GGA-PBEsol predicts that Sr4CrFeO6 in C2/m (uniaxial strain ∥ [001]: +1.6%, transverse dimensions constant) has a maximum atom-resolved spin moment of 2.380 μ_B. HSE predicts that SrEuAg2Cu2Ge4 in C222 has a calculated band-gap energy of 0.00 eV. r²SCAN+D3(BJ) predicts that InGa2Al3As6 in P3m1 (-1.6% uniaxial strain along [11-20]) has an electron effective mass of 0.16 m_0. HSE gives Nb7Cr in I4/mmm a volume per atom of 17.0 Å³ per atom. PET-OMAD-S (machine-learned potential) predicts that Al2B5N4P3 in Imm2 (remark: without LO-TO splitting) has a highest optical phonon frequency at Γ of 917 cm^-1. r²SCAN gives AgScSiSe4 in I-4 a θ_D^el of 182.3 K. GGA-PBEsol gives Ga4Al3PAs6 in R3m a volume per atom of 22.4 Å³ per atom. HSE gives BaAg2IrF8 in P2/m ((100)-plane biaxial strain: +4.5%) a calculated band-gap energy of 1.52 eV. GGA-PBEsol predicts that YTeF in P6_3/mmc (+1.2% [11-20] uniaxial strain) has a volume per atom of 23.9 Å³ per atom. r²SCAN gives Hf5C4O in Immm a calculated density of 12.83 g/cm^3, an average nearest-neighbor distance ⟨d_NN⟩ of 2.258 Å, a unit-cell edge length a of 3.279 Å, a b-axis length of 4.596 Å, a lattice parameter c of 16.43 Å and an average distance from the O site to its 6 nearest neighbors of 2.377 Å. GGA-PBEsol gives CuGaO2 in Pna2_1 ((010)-plane biaxial strain: -0.8%) a strain-induced change in total energy of 0.696 meV per atom and a direction-averaged in-plane stress σ_ip (positive for tension) of -1.034 GPa. HSE predicts that SrZrSbAsO8 in Cm (remark: doubtful) has a directionally averaged hole effective mass (harmonic mean) of 2.826 m_0. PET-OMat-S (machine-learned potential) gives Pd2Al in C2/m an incompressibility of 154 GPa. GGA-PBEsol predicts that Sr2SnO4 in P4_2/ncm ((001)-plane biaxial strain: +2.4%) has an electron effective mass of 0.40 m_0. r²SCAN predicts that TiNb5Ir2 in P-4m2 has a DOS near E_F (about ±0.2 eV) of 0.575 states/eV per atom. HSE gives Ir3Ru4 in Imm2 a calculated band-gap energy of 0.00 eV. PET-MAD-S 1.6 (machine-learned potential) gives La6CuPdAl6Si4 in P-62m a formation energy per atom of -0.66 eV atom⁻¹. r²SCAN predicts that Mo3C2 in P4/mbm (on the lattice of Mo3B2) has an average nearest-neighbor distance ⟨d_NN⟩ of 2.230 Å and an average distance from the C site to the atoms in its nearest-neighbour shell of 2.226 Å. r²SCAN gives Zr2PtCo3Si4 in P-4m2 an incompressibility of 200 GPa. HSE06+D3 gives Sb4As2TeS3 in Cm (+1.6% [010] uniaxial strain) a volume per atom of 25.8 Å³ per atom. GAM predicts that FrAg2CuTe2 in C2/m (remark: doubtful: it relaxed to a cell whose proportions differ from the given one's by over 8%) has a directionally averaged hole effective mass (harmonic mean) of 0.716 m_0, a Voigt–Reuss–Hill shear modulus of 6.17 GPa, a modulus of elasticity (Hill average) of 15.79 GPa, a polycrystalline Poisson's ratio ν (Hill average) of 0.280 and an isotropic aggregate V_P of 2.011 km s⁻¹. PET-OMat-S (machine-learned potential) predicts that CrRu5 in P-62m has a volume per atom of 13.5 Å³ per atom. GGA-PBEsol gives Na2CoSnSe4 in I-4 a magnetic moment per atom of 0.00 Bohr magnetons per atom. HSE predicts that MnZnF4 in P-1 (remark: not the ground state) has a calculated band-gap energy of 3.76 eV. r²SCAN predicts that Sr5Se2S2Te in Immm has a volume per atom of 31.0 Å³ per atom. PET-OMAD-S (machine-learned potential) gives Sc6GaSi in P-6m2 an incompressibility of 68 GPa. HSE06+D3 gives C12H12N2Po2 in P-1 a calculated density of 2.982 g/cm^3, an average nearest-neighbor distance ⟨d_NN⟩ of 1.224 Å, a unit-cell edge length a of 6.681 Å, a b-axis length of 7.870 Å, a lattice parameter c of 7.824 Å and an average distance from the Po site to the atoms in its nearest-neighbour shell of 2.221 Å. GGA-PBEsol gives KNdO2 in R-3m ((10-10)-plane biaxial strain: +1.5%) an ε_zz (z normal to the (10-10) plane) of -0.773 %. PET-OMat-S (machine-learned potential) gives Zn2Pt3 in R-3m a volume per atom of 15.2 Å³ per atom. GGA-PBEsol gives Be2Mg3Se2Te3 in R3m a formation energy per atom of -0.67 eV atom⁻¹. B1WC gives C6FI2N3O6 in C2 a calculated E_g^dir of 3.247 eV. PET-MAD-S 1.6 (machine-learned potential) gives Cs2PoBr6 in Fm-3m a volume per atom of 38.1 Å³ per atom. Experimentally, it has a volume of 36.87 Å³/atom (diffraction).